ZnInGaTe2S2 (space group C2, no. 5) by r2SCAN+rVV10 -> quadrupole coupling size (In) 79.7 MHz, highest NQR line (In) 13.3 MHz, field gradient Vzz (Ga) 1.17 ×10²¹ V/m², field gradient's asymmetry (Ga) 0.30, quadrupole coupling size (Ga) 4.85 MHz, highest NQR line (Ga) 2.46 MHz
YGe2NbO8 (space group I-4m2) by DFT-HSE06 -> computed least direct gap 4.76 eV, computed band gap with spin-orbit coupling 4.54 eV
orthorhombic LiMgN by DFT-r2SCAN -> field gradient Vzz (Li) 0.17 ×10²¹ V/m², field gradient's asymmetry (Li) 0.25, quadrupole coupling size (Li) 0.164 MHz, highest NQR line (Li) 0.083 MHz, field gradient Vzz (Mg) -0.98 ×10²¹ V/m², field gradient's asymmetry (Mg) 0.60
Ta2NbFe8Ga (space group P3m1) by DFT-r2SCAN -> electrons per atom (filled shells, Ta 5d) 4.1, band centre from the Fermi level (filled shells, Ta 5d) -2.67 eV, electrons per atom (filled shells, Nb 4d) 4.4, band centre from the Fermi level (filled shells, Nb 4d) -2.60 eV, electrons per atom (filled shells, Fe 3d) 6.8, band centre from the Fermi level (filled shells, Fe 3d) -2.61 eV
HfVRh4Zn2 (space group P4/mmm) by DFT-r2SCAN -> formation energy -0.69 eV per atom
CuAl6Si2 (space group P-62m, no. 189) by DFT-r2SCAN -> width of hyperbolic range 0.00 eV, mean interband ε2 from 800 to 2500 nm 79
Pu3AsO3 (space group R-3) by DFT-r2SCAN -> nearest neighbours (Pu–O) 2.33 Å, nearest neighbours (Pu–As) 2.99 Å
Ba2ZnTeO6 (space group R-3m) by DFT-r2SCAN -> hole mass (in the ab plane) 2.1 m_e, hole mass (along c) 3.0 m_e
La7PN5 (space group Cmcm, no. 63) by DFT-r2SCAN -> states at the Fermi level 0.30 per eV per atom
TaNi3Se4 (space group P-43m) by DFT-r2SCAN -> log moment slope with log volume 0.17, hydrostatic bulk modulus 45.2 GPa
YRuO3 (space group Pnma) by DFT-r2SCAN -> largest spin moment within a sphere 0.58 μB, mean spin splitting in the top 1 eV of filled states 0.016 eV, mean spin splitting in the bottom 1 eV of empty states 0.006 eV, best other order less best altermagnet 3.1 meV per magnetic atom [experimental value: ordered moment = 0.33 μB (for Ru, 1.7 K, neutron powder diffraction)]
La2SnO2 (space group I4/mmm, no. 139) by DFT-r2SCAN -> interband ε2 (3 eV) 10, interband ε2 (5 eV) 4.0
Ca5Mn4O9 (space group Cm, no. 8) by r2SCAN+U shifted to the HSE06 gap -> refractive index at 589 nm (at 25° from a) 1.96, refractive index at 589 nm (at 60° from c) 1.97, refractive index at 589 nm (at 6° from b) 1.97
CoAl6Si2 (space group P-62m, no. 189) by DFT-r2SCAN -> interband ε2 (0.5 eV) 34, interband ε2 (0.75 eV) 47, interband ε2 (1 eV) 32, interband ε2 (1.25 eV) 24, interband ε2 (1.5 eV) 34, interband ε2 (2 eV) 41
Cu4AuGe (space group Imma, no. 74) by DFT-r2SCAN -> resistivity times mean free path along worst axis 11.1 ×10⁻¹⁶ Ω m²
Zn12InGa7 (space group R-3m) by DFT-r2SCAN -> unscreened plasma energy of free electrons 6.06 eV, least unscreened plasma energy over polarisations 5.73 eV, lowest plasmon 12.83 eV, plasmonic quality −ε1/ε2 at 633 nm 1.7, sunlight absorbed by an opaque piece 13 %, daylight through a 10 nm film 10 %